Computed values

crystal  symmetry  experimental value  method  longitudinal sound speed c$_l$ [km s⁻¹]  v$_T$ [km s⁻¹]  characteristic Debye temperature Θ [K]
C15 HfZn$_2$  -  Debye temperature = 289 K (calorimetric, low-temperature thermal measurement)  r2SCAN  4.60  2.69  352
ZnTe  F-43m  longitudinal speed of sound = 3.8 km/s (298 K), Debye temperature = 220 K (from elastic constants, from measured elastic constants)  RPBE  3.56  2.02  212
Na$_2$Ti$_2$As$_2$O  I4/mmm, tetragonal  -  revPBE+D3  5.54  3.12  387
Co3Sn2S2  R-3m  -  PBE+D3  5.24  2.98  398
Mn$_2$SiO$_4$ (manganese orthosilicate)  Pnma, orthorhombic  longitudinal speed of sound = 6.988 km/s (olivine, single crystal, 298 K, Hill average of single-crystal constants, resonance), transverse speed of sound = 3.636 km/s (olivine, single crystal, 298 K, Hill average of single-crystal constants, resonance), Debye temperature = 533 K (single crystal, from elastic constants, mean sound speed from measured single-crystal elastic constants)  SCAN  6.88  3.46  510
Pd (palladium)  Fm$\bar{3}$m, cubic  longitudinal speed of sound = 4.68 km/s, transverse speed of sound = 1.9 km/s (fcc), Debye temperature = 275 K (from elastic constants, elastic constants extrapolated to 0 K)  LDA  4.93  2.12  292
PdGa  P2$_1$3, cubic  -  LAK  4.36  2.19  293
hcp yttrium  -  longitudinal speed of sound = 4.38 km/s, transverse speed of sound = 2420 m/s (α), Debye temperature = 268 K (calorimetric, low-temperature specific heat)  PBEsol  4.07  2.38  249
Ni3TeO6  R3  -  BLYP  6.26  3.31  493
LaIn$_3$  Pm$\bar{3}$m, cubic  Debye temperature = 168.5 K (calorimetric, from lattice specific heat above 20 K)  PBE  3.44  1.92  211
AlB2-type tantalum diboride  -  Debye temperature = 545 K  r2SCAN  6.93  4.09  643
YAB (YAB)  R32, rhombohedral  Debye temperature = 820 K (calorimetric, approximate value, from 1.5-25 K data, specific heat)  PBE+D3  9.12  4.81  756